{"compound": "L12 MnPt₃", "method": "HSE12s", "magnetic moment [μB/atom]": 1.38, "experiment": "saturation moment per atom = 1.01 μB (Cu3Au type, 0 K, ordered state)"}
{"compound": "CaO", "space_group": "P6₃/mmc", "method": "DFT (r2SCAN)", "volume [Å³/atom]": 13.7, "experiment": "CaO (Fm-3m): volume = 13.91 Å³/atom (diffraction)"}
{"compound": "FrCdICl₂", "space_group": "P4/mmm", "method": "DFT (r2SCAN)", "hole mass (harmonic mean over directions) [m_e]": 0.746}
{"compound": "LiInS₂", "space_group": "I4₁/amd", "method": "HSE06@PBE", "calculated band gap [eV]": 1.77, "experiment": "LiInS2 (orthorhombic, Pna21): band gap = 3.57 eV"}